Computed values

Q: What does PET-OMAD-S (machine-learned potential) give for In$_{2}$B$_{5}$P$_{7}$ [R3m, #160]?
A: The volume per atom is 14.7 Å^3/atom.

Q: What does GFN1-xTB (tight binding) give for W [Fm-3m] (remark: doubtful: the cell is unstable against strain in DFT)?
A: The bulk modulus B is 287 GPa.
In the lab, W (bcc, Im-3m) shows a bulk modulus of 323.2 GPa.

Task: estimate the r2SCAN result for HfZrN2 [Pmmn] (-2% biaxial strain in the (001) plane).
Answer: a-axis lattice constant 3.097 Å, lattice parameter b 5.340 Å, length of lattice vector c 5.538 Å, D$_{calc}$ 10.80 g/cm³, average nearest-neighbour interatomic distance 2.232 Å and min. Hf–1NN distance 2.221 Å

Q: What does PBEsol give for the calcium chromium molybdenum oxide CaCrMoO6 [P312] (lattice fixed to that of CaTiMoO6)?
A: The average nearest-neighbour interatomic distance is 1.961 Å and the mean distance d$_{avg}$ of the 6 nearest atoms from the Cr site is 1.904 Å.

Q: What does PBE give for Ca$_{2}$CrO$_{4}$ [I4/mmm, #139]?
A: The a-axis lattice constant is 3.715 Å, the length of lattice vector c is 12.08 Å, the D$_{calc}$ is 3.908 g/cm³, the average nearest-neighbour interatomic distance is 2.012 Å, the min. Ca–1NN distance is 2.273 Å and the largest Ca–ligand distance in the first coordination shell is 2.273 Å.

Q: What does r2SCAN give for a 2D sheet of SnO?
A: The E$_{vac}$ − E$_{CBM}$ is 2.29 eV.

Q: What does r2SCAN give for β-HgS?
A: The volume per atom is 26.2 Å^3/atom.
When it is measured, the volume is 25.05 Å³/atom (diffraction).

Q: What does optB86b-vdW give for MgHg3ZnTe5 [Cm] (on the lattice of MgCd3ZnTe5) (remark: doubtful: the gap is so narrow that the bands may be crossed or inverted)?
A: The theoretical E$_{g}$ is 0.09 eV.

Q: What does PBE0 give for MgCdTi$_{2}$O$_{6}$ [R3, #146] (under uniaxial strain of +2.4% in the [1$\bar{1}$00] direction)?
A: The theoretical lowest direct bandgap is 5.587 eV.

Q: What does PBEsol give for Pt$_{3}$IrAl$_{4}$ [R3, #146] (under uniaxial strain of -1% in the [0001] direction)?
A: The a-axis lattice constant is 6.907 Å, the length of lattice vector c is 8.293 Å, the D$_{calc}$ is 12.87 g/cm³, the average nearest-neighbour interatomic distance is 2.557 Å, the min. Pt–1NN distance is 2.564 Å and the largest Pt–ligand distance in the first coordination shell is 3.028 Å.

Task: estimate the PBEsol result for ordered Ge$_{0.25}$Si$_{0.75}$ [P2/m, #10] (+1.6% biaxial strain parallel to (001)) (remark: without LO-TO splitting).
Answer: highest-frequency Γ mode without LO–TO splitting 485 cm^-1
When Ge0.25Si0.75 (diamond-type random alloy, Fd-3m) is measured, the highest zone-centre phonon is 502 cm⁻¹ (film, 300 K, Raman scattering).

Task: estimate the EAM (force field) result for Co2PdNi [Cmmm].
Answer: Voigt–Reuss–Hill shear modulus 58.67 GPa, Young's modulus E in the Hill approximation 157.6 GPa, ν (Hill average) 0.343, polycrystalline longitudinal sound velocity 5.053 km/s, isotropic aggregate V$_{S}$ 2.470 km/s and Debye temperature from elastic constants 358.7 K

Task: estimate the r2SCAN result for M-type LuTaO4 [C2/c].
Answer: volume per atom 11.8 Å^3/atom
Experimentally, LuTaO4 (P2/c) has a volume of 11.92 Å³/atom (diffraction).

Task: estimate the PBE+D3(BJ) result for 3R-MoS$_{2}$ [R3m, #160] (under +1.5% shear between [0001] and [11$\bar{2}$0]) (remark: without LO-TO splitting).
Answer: highest-frequency Γ mode without LO–TO splitting 463 cm^-1
As measured, unstrained MoS2 (P63/mmc) has a highest zone-centre phonon of 470 cm⁻¹ (300 K, infrared reflectivity).

Task: estimate the PBE result for In2PSb [P-4m2].
Answer: volume per atom 31.2 Å^3/atom

Task: estimate the PBEsol result for Nb3Sb [Pm-3n].
Answer: volume per atom 17.9 Å^3/atom
In experiments on Nb3Sb (Pm-3n), the volume is 18.24 Å³/atom (diffraction).

Task: estimate the PW91 result for MoCoSi [P-62m].
Answer: electronic DOS in a window of about ±0.2 eV centered on the Fermi energy 1.112 states/eV per atom

Task: estimate the PBE result for Mo3ReS4Se4 [Pm] (+2.4% biaxial strain in the (001) plane, other dimensions held).
Answer: electronic DOS in a window of about ±0.4 eV centered on the Fermi energy 0.287 states/eV per atom

Q: What does rSCAN give for In$_{2}$Ga$_{3}$Al$_{3}$N$_{8}$ [Pm, #6]?
A: The directionally averaged hole effective mass (harmonic mean) is 0.674 m_0.

Task: estimate the PET-MAD-S 1.6 (machine-learned potential) result for LiCu$_{3}$Sn$_{2}$ [P$\bar{3}$m1, #164] (remark: without LO-TO splitting).
Answer: highest-frequency Γ mode without LO–TO splitting 316 cm^-1

Q: What does HSE06 give for a 2D sheet of MgAl$_{2}$H$_{8}$ (in-plane strain: +1%, biaxial)?
A: The E$_{vac}$ − E$_{CBM}$ is 2.78 eV.

Q: What does PBE+D3 give for Cs$_{2}$LiBiBr$_{6}$ [Fm$\bar{3}$m, #225]?
A: The m$_{e}$* is 0.49 m_0.

Task: estimate the LDA result for chalcopyrite BeSiN$_{2}$ (at a pressure of 2.5 GPa).
Answer: theoretical lowest direct bandgap 3.431 eV

Task: estimate the GW (G₀W₀@PBE) result for MoSSe [P$\bar{6}$m2, #187] (at a pressure of 2 GPa).
Answer: theoretical lowest direct bandgap 1.457 eV